Computed values

Ag2Cl5Pd (P-1) was studied in G0W0 from r²SCAN, where its offset of the lowest direct bandgap above the fundamental bandgap in one-shot GW before excitonic corrections equals 0.04 eV.

Within r²SCAN+rVV10, Al2NbO6Rb (P-31m) is found to have an E_form of -2.89 eV/atom.

sodium metaborate (NaBO2) (I-42d) was studied in GGA-PBE, where its V/N equals 8.7 Å^3/atom. Experiment gives NaBO2 (R-3c) a volume of 11.08 Å³/atom (diffraction).

Within HSE, Ag3Se8Sn2Y3 (R-3m) is found to have a calculated band gap of 0.73 eV.

AlCuGeSe4 (I-4) was studied in HSE, where its calculated direct gap Eg^dir equals 2.32 eV, its mass density equals 4.72 g/cm3 and its ΔE vs. competing phases equals 9 meV atom⁻¹. In the lab, AlCuGeSe4 (tetragonal) shows a density of 4.75 g/cm³ (experimental density).

BiSeI (Pnma) was studied in r²SCAN+D3, where its magnetization M equals 0.00 μ_B/atom.

Within r²SCAN+rVV10, KIr2As2 (I4/mmm) is found to have a mass density of 9.01 g/cm3, a ΔE vs. competing phases of -79 meV atom⁻¹, a cohesive energy of the solid of 4.95 eV/atom and a total DOS at the Fermi energy of 0.25 per eV per atom.

Within r²SCAN+rVV10, K4PtTe2 (R-3m) is found to have an E_form of -0.93 eV/atom.

CsO8W2Y (P-3m1) was studied in HSE, where its calculated band gap equals 6.28 eV.

Pt5Sn2 (P4/mmm) was studied in GGA-PBE, where its E_form equals -0.35 eV/atom.

Within r²SCAN+rVV10, AgFPbS (P6_3mc) is found to have a V/N of 21.1 Å^3/atom.

CuGaS4Zn2 (I-4) was studied in HSE, where its calculated band gap equals 2.52 eV.